Simulation summary

With MACE-MPA-0 (machine-learned potential), we obtain for orthorhombic RuPtO₄ (Cmmm) an E_form of -0.9 eV per atom.
Calculations on B4 magnesium selenide with r2SCAN meta-GGA yield an E_form of -1.5 eV per atom. In experiments on MgSe (rocksalt, Fm-3m), the formation enthalpy is -272.3 kJ/mol, or -1.411 eV/atom (298 K).
With DFT (PBEsol), we obtain for cubic ordered Si₀.₃₇₅Ge₀.₆₂₅ (P-43m) an E_form of 0.0 eV per atom.
Calculations on B2 ruthenium aluminide (Pm-3m) with DFT-LDA yield an E_form of -0.6 eV per atom. Experiment gives RuAl (Pm-3m) a formation enthalpy of -120 kJ/mol.
Calculations on rhombohedral InSbTe₃ (R3m) with DFT-LDA (remark: doubtful: it includes the strain energy of another functional's geometry) yield an E_form of -0.2 eV per atom.
With DFT (PBE), we obtain for monoclinic Zr₂CN (C2/m) an E_form of -1.4 eV per atom.
With DFT (PBE), we obtain for orthorhombic PbGeSSe (Pmn2₁) an E_form of -0.4 eV per atom.
With DFT (PBE), we obtain for tetragonal RuNiGe₂ (P4/mmm) an E_form of -0.1 eV per atom.
Calculations on orthorhombic Cs₂HgTeS (Pmc2₁) with DFT (PBEsol) yield an E_form of -0.8 eV per atom.
Calculations on rhombohedral ordered Cs₀.₅Na₀.₅F (R-3m) with r2SCAN meta-GGA (remark: doubtful: it includes the strain energy of another functional's geometry) yield an E_form of -2.8 eV per atom.
With DFT-LDA, we obtain for nickeline (nickel arsenide) (remark: doubtful: it includes the strain energy of another functional's geometry) an E_form of -0.3 eV per atom. In the lab, it shows a formation enthalpy of -72 kJ/mol (hexagonal, 298 K).
With MACE-MPA-0+D3(BJ) (machine-learned potential), we obtain for rhombohedral ScAlO₃ (scandium aluminate) (R-3) an E_form of -3.5 eV per atom.
Calculations on SnPt2Se6 (P-3m1) with rev-vdW-DF2 yield an E_form of -0.4 eV per atom.
Calculations on monoclinic BiSbSeTe₂ (C2/m) with PBE+D3 (remark: doubtful: it includes the strain energy of another functional's geometry) yield an E_form of -0.3 eV per atom.
Calculations on rhombohedral Ir₃RuSe₈ (R-3) with MACE-MPA-0 (machine-learned potential) yield an E_form of -0.4 eV per atom.
With SCAN, we obtain for zinc blende cadmium(II) sulfide (F-43m) (remark: doubtful: it includes the strain energy of another functional's geometry) an E_form of -0.8 eV per atom. In the lab, it shows a formation enthalpy of -148 kJ/mol (give or take 0.022, at 298 K, by oxide melt solution calorimetry).
With DFT (PBEsol), we obtain for α-aluminium oxide (R-3c) an E_form of -3.1 eV per atom. Experiment gives it a formation enthalpy of -1669.8 kJ/mol (α (corundum), 298 K).
Calculations on Cs4HfZrI8Br4 (C2/m) with DFT (PBEsol) yield an E_form of -1.6 eV per atom.
Calculations on a two-dimensional crystal of α-molybdenum ditelluride (1-layer-thick film) with SCAN (remark: doubtful: it includes the strain energy of another functional's geometry) yield an E_form of -0.3 eV per atom.
With MACE-MPA-0 (machine-learned potential), we obtain for orthorhombic RhPtNiAl₃ (Amm2) an E_form of -0.9 eV per atom.
Calculations on a two-dimensional crystal of tetragonal Fe₂PBr (P4mm) (1-layer-thick film) with PBE+D3(BJ) yield an E_form of 0.0 eV per atom.
Calculations on Ag2As2S3Se3 (Cm) with DFT-LDA yield an E_form of 0.0 eV per atom.
Calculations on rhombohedral ordered GaP₀.₅Sb₀.₅ (R3m) with SevenNet-0 (machine-learned potential) yield an E_form of -0.2 eV per atom.
Calculations on orthorhombic Ni₄CuAuIn₆ (Immm) with PET-OMat-S (machine-learned potential) yield an E_form of -0.2 eV per atom.